Within DFT-HSE06, a thin film exposing the (110) face of RhFe₂Zr₃ (approx. thickness: 9 Å, orientation: {110} (parent cubic basis), substitution: Co for outermost Fe) is found to have a calculated electronic band gap of 0.00 eV.

Within DFT-PBEsol, PbSn₂NbTi₂Zr₃ (Amm2, no. 38) is found to have a calculated electronic band gap of 0.00 eV.

Within HISS, PtSn2 (P21/c) is found to have a calculated electronic band gap of 0.00 eV.

The (11-20) surface of FeCoNi3 (R3m) (4.9 Å film) was studied in DFT-PBEsol, where its calculated electronic band gap equals 0.00 eV.

Measurements on SnO2 (P42/mnm) find a band gap of 3.6 eV (300 K, optical). Within HISS, SnO₂ (tin(IV) oxide) (C2/m, no. 12) is found to have a calculated electronic band gap of 4.51 eV.

Within DFT-PBEsol, a Ni₃Si₄(11-20) slab (R-3m, no. 166) (9.0 Å thick) is found to have a calculated electronic band gap of 0.00 eV.

Within DFT-HSE06, Hf6ReW2Pt3 (Cmmm) is found to have a calculated electronic band gap of 0.00 eV.

SrNiO₃ (strontium nickelate) (P6₃mc, no. 186) was studied in DFT-HSE06, where its calculated electronic band gap equals 3.18 eV.

The (110) surface of Zr2NbIn (P4/mmm) (7.5 Å film) was studied in DFT-HSE06, where its calculated electronic band gap equals 0.00 eV.

a NbLaPO(100) slab (P4/nmm, no. 129) (12.0 Å thick) was studied in DFT (LDA), where its calculated electronic band gap equals 0.00 eV.

an ordered In₀.₆Al₀.₄As₀.₂Sb₀.₈(100) slab (C2, no. 5) (14.9 Å thick) was studied in DFT-HSE06, where its calculated electronic band gap equals 1.21 eV.

Within DFT-PBEsol, stannite copper zinc tin sulphide is found to have a calculated electronic band gap of 0.00 eV.

Measurements on bulk GaCd2AgSe4 (Pmn21) find a band gap of 1.7 eV (293 K, optical absorption edge). a GaCd₂AgSe₄(010) slab (Cm, no. 8) (6.3 Å thick) was studied in DFT-HSE06, where its calculated electronic band gap equals 2.19 eV.

Within DFT-HSE06, the (010) surface of CoNi (Pnma) (7.9 Å film) is found to have a calculated electronic band gap of 0.00 eV.

a NbTaTi₃(110) slab (C2/m, no. 12) (6.4 Å thick) was studied in DFT-PBEsol, where its calculated electronic band gap equals 0.00 eV.

Within DFT-HSE06, Cu₂Al₃Mo (Imm2, no. 44) is found to have a calculated electronic band gap of 0.00 eV.